{"formula": "ScAlN2", "sg": "P4/mmm", "case": "(110) surface, 12.8 Å film", "xc": "WC", "computed direct gap E_g,dir [eV]": 1.153}
{"formula": "(100) ordered Hf0.5Ti0.5O2 surface", "sg": "#4", "case": "14.6 Å thick layer", "xc": "PW91", "computed direct gap E_g,dir [eV]": 2.304}
{"formula": "PtSSe", "sg": "#11", "case": "two-dimensional crystal, 2-layer", "xc": "DFT-LDA", "computed direct gap E_g,dir [eV]": 1.075}
{"formula": "(11-20) CuPt-ordered GaP0.5As0.5 surface", "case": "5.8 Å thick layer", "xc": "HSE06@PBE", "computed direct gap E_g,dir [eV]": 1.103, "measured": "GaP0.5As0.5 (alloy, F-43m): smallest direct gap = 2.04 eV (polycrystal, 1e+17 carriers per cm³, 300 K, electroreflectance)"}
{"formula": "tetradymite-type Bi2Te2Se", "case": "two-dimensional crystal, 1 layer thick", "xc": "DFT-LDA", "computed direct gap E_g,dir [eV]": 1.135, "measured": "bulk Bi2Te2Se (kawazulite, rhombohedral tetradymite-type, R-3m): band gap = 0.3 eV (single crystal, 295 K, infrared reflectance with Kramers-Kronig analysis)"}
{"formula": "(110) NiLuP surface", "sg": "#216", "case": "8.2 Å thick layer", "xc": "hybrid DFT (HSE06)", "remark": "doubtful: the step to a band edge, which was taken from another method's bands, may not hold here", "computed direct gap E_g,dir [eV]": 0.253}
{"formula": "vacancy-ordered double perovskite Rb2SnCl6", "sg": "Fm-3m", "case": "(111) surface, 11.7 Å film", "xc": "DFT (r2SCAN)", "computed direct gap E_g,dir [eV]": 3.264, "measured": "bulk Rb2SnCl6 (Fm-3m): optical gap = 4.42 eV (powder, diffuse reflectance)"}
{"formula": "(11-20) ordered Ge0.25Si0.75 surface", "sg": "#160", "case": "H-capped slab of thickness 5.8 Å", "xc": "DFT (PBEsol)", "computed direct gap E_g,dir [eV]": 1.385}
{"formula": "(110) CsCl-type RbBr surface", "case": "8.6 Å thick layer", "xc": "PBE0@PBE", "computed direct gap E_g,dir [eV]": 5.505, "measured": "bulk RbBr (NaCl structure, Fm-3m): band gap = 7.2 eV"}
{"formula": "ZnHgCdS3", "sg": "#156", "xc": "HSE06@PBE", "computed direct gap E_g,dir [eV]": 1.509}
{"formula": "(11-20) wurtzite SiC surface", "case": "H-capped slab of thickness 4.6 Å", "xc": "PBE0@PBE", "computed direct gap E_g,dir [eV]": 5.441, "measured": "bulk SiC (cubic, F-43m): smallest direct gap = 6.0 eV (300 K)"}
{"formula": "Li3AgPCl", "sg": "R3m", "case": "(11-20) surface, 3.5 Å film", "xc": "DFT (PBEsol)", "computed direct gap E_g,dir [eV]": 1.542}
{"formula": "(10-10) ordered Sc0.5Ga0.5N surface", "sg": "#166", "case": "5.4 Å thick layer", "xc": "DFT (PBEsol)", "computed direct gap E_g,dir [eV]": 0.905}
{"formula": "(110) zinc-blende AlP surface", "sg": "#216", "case": "5.8 Å thick layer", "xc": "DFT (r2SCAN)", "computed direct gap E_g,dir [eV]": 0.797, "measured": "bulk AlP (F-43m): smallest direct gap = 3.6 eV (298 K)"}
{"formula": "WMoS3Se", "sg": "Pm", "case": "sheet, 2 layers", "xc": "HSEsol", "computed direct gap E_g,dir [eV]": 1.783}
{"formula": "InAl3AsBi3", "sg": "Cm", "case": "(010) surface, 8.9 Å film", "xc": "r²SCAN+rVV10", "computed direct gap E_g,dir [eV]": 1.173}